Simulation summary

Calculations on Mn substituting for Co in Fe7Co in Im-3m (1 in 4) with GGA-PBE yield a unit-cell parameter a of 5.683 Å, an average of the 8 shortest interatomic distances from the doping site of 2.452 Å and a relative variation of the volume per atom of -0.274 %. With GGA-PBE, we obtain for C substituting for Ge (site 3 of 4) in SnSi3Ge4 in Cm (6.25% C) a unit-cell parameter a of 14.88 Å, a unit cell dimension b of 3.983 Å, a lattice constant c of 6.940 Å, an average of the 4 shortest interatomic distances from the doping site of 2.110 Å and a relative variation of the volume per atom of -4.026 %. Calculations on ordered Ta0.5Nb0.5As0.5P0.5 in Pc with r²SCAN yield a unit-cell parameter a of 4.803 Å, a unit cell dimension b of 4.798 Å, a lattice constant c of 6.259 Å and a lattice angle β of the conventional cell of 112.5 deg. Measurements on NiSi (Pnma) find a = 5.186, b = 3.331, c = 5.625 Å (powder X-ray diffraction, on the paper's own axes) and a density of 5.93 g/cm³. With LDA, we obtain for MnP-type nickel monosilicide a unit-cell parameter a of 5.050 Å, a unit cell dimension b of 3.353 Å, a lattice constant c of 5.472 Å, a ρ of 6.220 g/cm³, an average nearest-neighbor distance of 2.247 Å and a minimum interatomic distance of 2.247 Å. Calculations on InAlSbBi in R3m with GGA-PBE yield a unit-cell parameter a of 4.624 Å and a lattice constant c of 22.61 Å. Calculations on ordered ZnTe0.25Se0.75 in P-43m with GGA-PBE yield a unit-cell parameter a of 5.854 Å, a ρ of 5.182 g/cm³, an average nearest-neighbor distance of 2.522 Å and an average nearest-neighbor distance around Se (CN = 4) of 2.507 Å. Calculations on an Al atom occupying a Zn lattice site (next to 1 Se and 3 Te) in ordered Cd0.5Zn0.5Se0.5Te0.5 in Cm (16.7% Al-doped) with r²SCAN yield a unit-cell parameter a of 22.66 Å, a unit cell dimension b of 4.347 Å, a lattice constant c of 7.529 Å, an average of the 4 shortest interatomic distances from the doping site of 2.604 Å and a relative variation of the volume per atom of 1.742 %. Calculations on a Si atom occupying an In lattice site in mercury thioindate in I41/amd (on 1 of 8 sublattice sites) with GGA-PBEsol yield a unit-cell parameter a of 7.651 Å, a lattice constant c of 10.76 Å, an average of the 6 shortest interatomic distances from the doping site of 2.387 Å and a relative variation of the volume per atom of -2.010 %. When HfPdSi (Pnma) is measured, a = 6.57, b = 3.874, c = 7.565 Å (diffraction, on the paper's own axes). Calculations on HfPdSi in Pnma with GGA-PBE yield a unit-cell parameter a of 6.605 Å, a unit cell dimension b of 3.883 Å and a lattice constant c of 7.607 Å. Calculations on an O atom occupying a C lattice site in Hf2CH in R-3m (on 1 of 7 sublattice sites) with GGA-PBEsol yield a unit-cell parameter a of 3.245 Å, a lattice constant c of 15.54 Å, an average of the 6 shortest interatomic distances from the doping site of 2.241 Å and a relative variation of the volume per atom of -1.029 %. Experimentally, Rb2WCl6 (Fm-3m) has a = 10.02 Å (synchrotron powder X-ray diffraction). Calculations on Rb2WCl6 in Fm-3m with GGA-PBE yield a unit-cell parameter a of 10.20 Å. With GGA-PBEsol, we obtain for a S atom occupying a P lattice site in ordered Ga0.5Al0.5P0.5Sb0.5 in R3m (on 1 of 7 sublattice sites) a unit-cell parameter a of 4.102 Å, a lattice constant c of 20.10 Å, an average of the 4 shortest interatomic distances from the doping site of 2.511 Å and a relative variation of the volume per atom of 0.401 %. Calculations on NbVN2 in P3m1 with GGA-PBEsol yield a unit-cell parameter a of 3.070 Å, a lattice constant c of 5.687 Å, a ρ of 6.147 g/cm³, an average nearest-neighbor distance of 1.893 Å and a minimum interatomic distance of 1.825 Å. With GGA-PBEsol, we obtain for ordered In0.75Ga0.25P0.5As0.5 in Amm2 a unit-cell parameter a of 4.159 Å, a unit cell dimension b of 8.290 Å and a lattice constant c of 11.75 Å. Calculations on WIrO4 in Cmmm with GGA-PBEsol yield a unit-cell parameter a of 6.541 Å, a unit cell dimension b of 6.688 Å, a lattice constant c of 3.015 Å, a ρ of 11.08 g/cm³, an average nearest-neighbor distance of 1.970 Å and a minimum interatomic distance of 1.929 Å. With GGA-PBE, we obtain for B4P3N in P-43m a unit-cell parameter a of 4.339 Å. With PBE+D3(BJ), we obtain for W2MoVS8 in P3m1 a unit-cell parameter a of 3.149 Å and a lattice constant c of 23.93 Å. Measurements on MnSi (P213) find a = 4.548 Å (B20 (FeSi type)) and a density of 5.9 g/cm³ (given as specific gravity). With GGA-PBE, we obtain for B20 manganese silicide a unit-cell parameter a of 4.518 Å, a ρ of 5.980 g/cm³, an average nearest-neighbor distance of 2.279 Å and a minimum interatomic distance of 2.279 Å. With GGA-PBEsol, we obtain for Fe substituting for Ni in orthorhombic NiGe in Pnma (12.5% Fe) a unit-cell parameter a of 5.371 Å, a unit cell dimension b of 3.330 Å, a lattice constant c of 5.838 Å, an average of the 10 shortest interatomic distances from the doping site of 2.534 Å and a relative variation of the volume per atom of -0.416 %. Calculations on MgZnO2 in R3m with GGA-PBE yield a unit-cell parameter a of 3.270 Å and a lattice constant c of 15.91 Å. Calculations on ordered In0.5Ga0.5P0.75As0.25 in Cmm2 with r²SCAN yield a unit-cell parameter a of 8.065 Å, a unit cell dimension b of 8.091 Å and a lattice constant c of 5.769 Å. With GGA-PBE, we obtain for PdNiSi2 in P21/m a unit-cell parameter a of 5.428 Å, a unit cell dimension b of 3.402 Å and a lattice constant c of 5.931 Å. Calculations on an Y atom occupying a Hf lattice site in rocksalt hafnium(IV) carbide (on 1 of 16 sublattice sites) with LDA yield a unit-cell parameter a of 4.600 Å, an average of the 6 shortest interatomic distances from the doping site of 2.366 Å and a relative variation of the volume per atom of 1.416 %. In experiments on Sr2VO4 (I4/mmm), a = 3.834, c = 12.57 Å (tetragonal, polycrystal, powder X-ray diffraction). With GGA-PBEsol, we obtain for α-Sr2VO4 in I4/mmm a unit-cell parameter a of 3.783 Å, a lattice constant c of 12.60 Å, a ρ of 5.347 g/cm³, an average nearest-neighbor distance of 2.085 Å and a minimum interatomic distance of 1.891 Å. Calculations on Janus SnSSe in P3m1 with PBE+D3(BJ) yield a unit-cell parameter a of 3.753 Å, a lattice constant c of 5.912 Å, a ρ of 5.289 g/cm³, an average nearest-neighbor distance of 2.643 Å and a mean interlayer distance of 5.912 Å. With GGA-PBE, we obtain for ordered Sn0.3Ge0.3Si0.4 in Imm2 a unit-cell parameter a of 4.174 Å, a unit cell dimension b of 4.175 Å and a lattice constant c of 29.59 Å. With GGA-PBEsol, we obtain for H substituting for C (next to 4 Nb and 2 Ta) in TaNb3C4 in C2/m (12.5% H) a unit-cell parameter a of 10.38 Å, a unit cell dimension b of 3.141 Å, a lattice constant c of 5.431 Å, an average of the 6 shortest interatomic distances from the doping site of 2.267 Å and a relative variation of the volume per atom of -0.840 %. Calculations on Co3PtSi4 in R3 with GGA-PBEsol yield a unit-cell parameter a of 6.346 Å and a lattice constant c of 7.886 Å. With GGA-PBEsol, we obtain for a Mg atom occupying a Fe lattice site in FePb2TaO6 in Fm-3m (on 1 of 4 sublattice sites) a unit-cell parameter a of 7.844 Å, an average of the 6 shortest interatomic distances from the doping site of 1.985 Å and a relative variation of the volume per atom of -4.949 %. Calculations on a Br atom occupying a Se lattice site (6-fold site) in laitakarite (Bi4Se3) (biaxial ε∥ = +0.8% on (0001), doping level 1/12) with PBE+D3(BJ) yield a unit-cell parameter a of 4.310 Å, a lattice constant c of 39.26 Å, an average of the 6 shortest interatomic distances from the doping site of 3.189 Å and a relative variation of the volume per atom of 0.433 %. Calculations on a Ga atom occupying a Zn lattice site (site 1 of 3) in 6H-zinc monosulfide (16.7% Ga-doped) with GGA-PBEsol yield a unit-cell parameter a of 3.807 Å, a lattice constant c of 19.09 Å, an average of the 4 shortest interatomic distances from the doping site of 2.461 Å and a relative variation of the volume per atom of 3.792 %. Calculations on ordered In0.25Ga0.75Se in P3m1 with PBE+D3(BJ) yield a unit-cell parameter a of 3.833 Å and a lattice constant c of 16.29 Å.